Calculated properties

| formula | space group | case | method | remark | result | measured |
|---|---|---|---|---|---|---|
| Sr2CuO4 | I4/mmm | -3% uniaxial strain along [001] | PET-OMat-S (machine-learned potential) | - | strain energy 7.333 meV per atom; applied uniaxial stress (σ > 0 for tension) -6.125 GPa | - |
| TiSiC2 | R3m | - | PET-MAD-S 1.6+D3(BJ) (machine-learned potential) | - | formation energy -0.2 eV per atom | - |
| orthorhombic potassium niobate | - | - | optB88-vdW | without LO-TO splitting | highest optical phonon frequency at Γ 575 cm-1 | highest zone-centre phonon 600 cm⁻¹ (orthorhombic perovskite, ceramic, 300 K, Raman) |
| Ge3Si3N8 | R3 | -1.5% biaxial strain in the (0001) plane | GLLB-SC | doubtful | hole effective mass mh* harmonically averaged over directions 1.346 m_0 | - |
| CaCsBr2I | Pmma | - | PBE | - | theoretical lowest direct bandgap 3.828 eV | - |
| metatelluric acid | P2_12_12_1 | on the lattice of H2SeO4 | r2SCAN+D3(BJ) | - | average nearest-neighbor distance 1.334 Å; mean bond length between the Te site and its 4 nearest neighbours 1.862 Å | - |
| SnZnS2 | P-6m2 | - | HSE06@PBE | - | theoretical lowest direct bandgap 2.209 eV | - |
| silicon carbide | P6_3/mmc | - | PBE+D3(BJ) | - | volume per atom 16 A^3/atom | SiC (24-layer polytype, R3m): volume 10.37 Å³/atom (diffraction) |
| Mo2GeSn | P3m1 | - | SevenNet-l3i5 (machine-learned potential) | without LO-TO splitting | highest optical phonon frequency at Γ 264 cm-1 | - |
| CrPtO2 | C2/m | - | AM05 | - | theoretical bandgap energy 0.0 eV | - |
| Zr2PbBaO6 | P4/mmm | - | WC | - | theoretical bandgap energy 3.3 eV | - |
| Al5C3N | P6_3/mmc | +1% uniaxial strain along [0001] | PBEsol | - | effective mass of electrons 0.35 m_0 | - |